| Crystal | Space group | System | Theory | Remark | Result | measured |
|---|---|---|---|---|---|---|
| Co3RuGeSi3 | R3, rhombohedral | - | PW91 | - | calculated band-gap energy 0.00 eV | - |
| Na2Li2AsBr | R3m, rhombohedral | - | DFT-PBEsol | - | ΔHf -0.80 eV atom⁻¹ | - |
| Li6NbAsO8 | P2 | +2% uniaxial strain along [010] | DFT-PBEsol | - | longest Li bond length in the first coordination shell 2.529 Å; mean ε_trans -0.467 % | - |
| CuPt-ordered In2PAs | R3m | +3% biaxial strain in the (0001) plane | PET-OMAD-S+D3(BJ) (machine-learned potential) | without LO-TO splitting | highest Γ-point phonon frequency 305 cm-1 | - |
| In2GaAlP4 (indium gallium aluminum phosphide) | R3m, rhombohedral | -2.4% uniaxial strain parallel to [11-20] | GFN1-xTB (tight binding) | - | E_strained − E_unstrained 3.781 meV/atom; uniaxial tensile stress (negative in compression) -2.142 GPa | - |
| ordered Ga2S1.5Te1.5 | Immm, orthorhombic | pressurized to 1 GPa | DFT (r2SCAN) | - | unit-cell edge length a 3.786 Å; unit-cell edge length b 5.626 Å; cell length c 20.55 Å; density 5.750 g/cm^3; mean nearest-neighbour (NN) spacing 2.618 Å; shortest S nearest-neighbour distance 2.407 Å | - |
| InGaS2 | P-3m1 | on the lattice of InGaSe2 | PBE+D3(BJ) | - | lowest optical phonon frequency at Γ (imaginary shown as negative) 14.49 cm-1 | - |
| B2 YZn | - | - | RPBE | - | average DOS within approximately ±0.2 eV of the Fermi level 1.116 states/eV per atom; average vF 3.146 10⁵ m/s; Drude plasma energy ħω_p averaged over directions 4.146 eV; product of resistivity and electron mean free path, averaged over directions 11.68 10⁻¹⁶ Ω m² | - |
| Sc2InN3 | P-3m1 | +2.4% biaxial strain in the (0001) plane, other dimensions held | DFT-PBE | without LO-TO splitting | highest Γ-point phonon frequency 569 cm-1 | - |
| Pt2SSe2Te | Pm, monoclinic | -3.6% (100) biaxial strain | LAK | - | average DOS within approximately ±0.2 eV of the Fermi level 0.132 states/eV per atom | - |
| rock-salt GaAs | - | - | DFT-PBEsol | doubtful | energy relative to zinc blende 248.4 meV/atom | - |
| BaMgSeTe | R3m, rhombohedral | - | PET-OMat-S (machine-learned potential) | - | ΔHf -1.37 eV atom⁻¹ | - |
| PbVO3 | P4mm | spins alternating (001) planes | SCAN | - | largest atomic spin magnetic moment 0.974 μB | - |
| Al2PSb | P4/mmm | - | DFT-PBEsol | - | volume per atom 19.8 Å^3/atom | - |
| Rb4Cd2CS2 | P4/mmm, tetragonal | - | PET-MAD-S 1.6 (machine-learned potential) | - | lowest optical phonon frequency at Γ (imaginary shown as negative) -59.50 cm-1 | - |
| ZrTi2N2O | I4mm, tetragonal | (100) in-plane biaxial strain of +1.5%, no out-of-plane cell relaxation | DFT-PBEsol | - | calculated band-gap energy 0.00 eV | - |
| MgS (magnesium sulfide) | P6_3mc, hexagonal | - | DFT-PBE | - | volume per atom 23.1 Å^3/atom | MgS (Fm-3m): volume 17.61 Å³/atom (diffraction) |
| W7Mo | P-4m2 | -1.6% uniaxial strain along [001] | EAM (force field) | - | E_strained − E_unstrained 5.986 meV/atom; uniaxial tensile stress (negative in compression) -7.256 GPa | - |
| AgO4I | I-42m | +1% biaxial strain in the (001) plane, other dimensions held | MACE-MPA-0+D3(BJ) (machine-learned potential) | - | E_strained − E_unstrained 0.756 meV/atom; mean in-plane stress (negative in compression) 0.724 GPa | - |
| SrAgSeCl | P4/nmm | - | PET-MAD-S 1.6 (machine-learned potential) | - | lowest optical phonon frequency at Γ (imaginary shown as negative) 45.71 cm-1 | - |
| Ca4ZnO5 (calcium zinc oxide) | I4/mmm, tetragonal | - | rigid-ion Morse (force field) | - | incompressibility 123 GPa | - |
| Cu2Fe2PAs | P4mm, tetragonal | - | PET-OMat-S (machine-learned potential) | - | ΔHf 0.02 eV atom⁻¹ | - |
| GeSb2Te4 | - | sheet | HSE06@PBE | doubtful | conduction band minimum below the vacuum level 4.46 eV | - |
| MgCoIr3O8 (magnesium cobalt iridium oxide) | P6_3mc, hexagonal | - | DFT (r2SCAN) | - | calculated E_CBM − E_VBM over the mesh k-points only (may exceed the true Eg, taken as 0 if below 0.1 eV) 0.00 eV | - |